When InAl3Ru4La2B2 (No. 107) is calculated with PET-MAD-S 1.6 (machine-learned potential), the shear modulus (VRH average) is 74.93 GPa, the Young's modulus E in the Hill approximation is 185.4 GPa, the highest Γ-point phonon frequency of the simulation cell is 592.3 1/cm, the mixing energy relative to LaRu2Al2B and LaRu2In2B in the P4/mmm structure is -7.994 meV/atom, the polycrystalline Poisson's ratio ν (Hill average) is 0.237 and the longitudinal acoustic velocity (polycrystalline average) is 5.474 km s⁻¹.
We ran rVV10 on a neutral vacancy on the S sublattice (site 3 of 4) in VWS2Se2 (No. 156) (supercell size: 36 atoms) and found that its DOS near EF (about ±0.4 eV) is 0.330 states/eV per atom, its spin polarisation in the vicinity of the Fermi level is -19.36 %, its total spin magnetic moment of the cell is 3.586 μB and its maximum site-projected spin moment is 0.776 μB.
When MgZn2O3 (P-3m1) is calculated with HSE12, the calculated Eg is 4.28 eV. Experimentally, MgZn2O3 (alloy, P63mc) has a band gap of 3.99 eV (film, optical transmission).
When the (100) surface of YBO2Se (No. 36) (5.6 Å thick layer) is calculated with PBEsol, the electron affinity (EA) is 2.18 eV.
We ran MACE-MPA-0 (machine-learned potential) on Bi2Sb6Te9S3 (No. 6) (remark: doubtful: the cell and its end members may not have kept one structure) and found that its mixing energy relative to BiSb3S6 and BiSb3Te6 in the P21/m structure is 11.06 meV/atom.
We ran vdW-DF2 on the (001) surface of Sn6InRh4 (No. 121) (9.7 Å thick layer) (remark: doubtful) and found that its DOS near EF (about ±0.2 eV) is 0.469 states/eV per atom.
When Sb substituting for Sn in Sn2Si3C2Ge3 (C2) (1 in 6) is calculated with PBEsol, the substitutional energy is 0.47 eV.
When Se substituting for S (next to 3 Cu and 1 Ge) in Cu2GeS3 (Imm2) (1 in 15) is calculated with r²SCAN+SOC, the DOS near EF (about ±0.4 eV) is 0.121 states/eV per atom.
When the (001) surface of Sn2BaO3 (No. 74) (15.4 Å thick layer) is calculated with HSE06, the calculated smallest direct gap is 1.749 eV.
We ran PBEsol+DMFT on Sc2MnGaC (C2/m) and found that its largest paramagnetic-state d-shell local moment at long times is 0.542 μB, its largest instantaneous d-shell magnetic moment is 2.050 μB and its quasiparticle mass renormalisation is 1.433.
When GaInZr2 (No. 123) is calculated with r2SCAN, the DOS near EF (about ±0.4 eV) is 0.550 states/eV per atom.
When the (100) surface of InSbSe3 (No. 62) (10.1 Å thick layer) is calculated with r2SCAN, the calculated Eg is 1.00 eV. In the lab, bulk InSbSe3 (Pnma) shows a band gap of 0.92 eV (optical measurement).